Calculated properties

Formula  Space group  Case  Theory  Remark  Electronic permittivity  experimental value
Pb5(PO4)3Cl  P63/m  -  HSEsol  -  4.00  -
magnesium gallium sulfide  C2/c, #15  -  PBE  -  5.60  -
cubic boron monophosphide  -  -  RPBE  -  9.14  electronic permittivity 8.2 (zinc-blende)
zinc telluride  F-43m, #216  after r2SCAN+rVV10 structural relaxation  PBEsol  on the structure from r²SCAN+rVV10  9.10  electronic permittivity 7.4
paraelectric antimony sulfide iodide  -  -  revPBE+D3  -  11.6  SbSI (phase not stated): electronic permittivity 10 (along c, 295 K)
6H-perovskite Ba$_3$MgSb$_2$O$_9$  -  -  HSEsol  -  3.60  -
α-dibismuth trimolybdenum dodecaoxide  -  -  RPBE  it relaxed far from the starting structure  3.71  -
Ba1 O5 Y2 Zn1  Pnma, #62  -  r2SCAN0  -  3.80  -
wulfenite (lead(II) molybdate)  -  -  r2SCANh  -  4.67  -
LiZnPO4  Cc  -  BLYP  -  2.64  -
KF  Fm-3m  -  r²SCAN  -  1.93  electronic permittivity 1.86
ceria (cerium(IV) oxide)  Fm-3m, #225  r²SCAN-relaxed geometry  r2SCAN with independent particles and HSE06's gap  -  5.74  electronic permittivity 5.31 (single crystal, transmissivity and reflectivity)
α-caesium chloride  -  after r2SCAN+rVV10 structural relaxation  PBEsol  on the structure from r²SCAN+rVV10  2.95  electronic permittivity 2.6 (square of refractive index)
double perovskite barium zinc tungstate  -  r²SCAN-relaxed geometry  r2SCAN with independent particles and HSE06's gap  -  4.56  -
bismuth oxyselenide  I4/mmm, #139  -  r²SCAN  -  11.0  electronic permittivity 13.3 (single crystal, in the basal plane, infrared reflectivity fit)
sphalerite-type cadmium(II) telluride  -  -  PBE0  -  6.96  electronic permittivity 7.18 (zincblende)
rock-salt rubidium chloride  Fm-3m, #225  after r2SCAN+rVV10 structural relaxation  PBEsol  on the structure from r²SCAN+rVV10  2.39  electronic permittivity 2.19 (NaCl structure, square of refractive index)
samarium orthophosphate  P2$_1$/c, #14  -  PBEsol  -  3.57  -
olivine LMP  -  -  BLYP  -  3.22  -
barium sulphate  Pnma, #62  -  LDA  -  3.00  -
PbHfO3  Pbam  -  LDA  -  6.19  -
barium manganese trioxide  P6$_3$mc, #186  r2SCAN+D3 geometry  HSE06  on the structure from r²SCAN+D3  4.56  -
chalcopyrite AGS  I-42d, #122  -  BLYP  -  7.45  electronic permittivity 5.7 (chalcopyrite)
zinc aluminate spinel  -  -  HSE06+D3  -  3.12  -